crystal & symmetry & system & functional & result & experiment \\
\hline
Ga₂In₅P₄As₃ & No. 160 & - & PET-OMat-S (machine-learned potential) & E_form -0.23 eV per atom & - \\
ordered Ga₀.₅Al₀.₅P & No. 156 & - & DFT-r2SCAN & minimum optical phonon frequency ω_min at the Γ point (imaginary modes negative) 96.78 cm⁻¹; average electronic part of the relative permittivity 8.315; long-wavelength refractive index n_∞ averaged over polarisation directions 2.884 & - \\
In4O4SeS & P-6m2 & -1% biaxial strain in the (0001) plane & AM05 & theoretical bandgap 0.00 eV & - \\
pyrite-type platinum diantimonide & No. 205 & +3% biaxial strain parallel to (001) & DFT-PBE & volume 24.5 Å3/atom & unstrained PtSb2 (Pa-3): volume 22.28 Å³/atom (diffraction) \\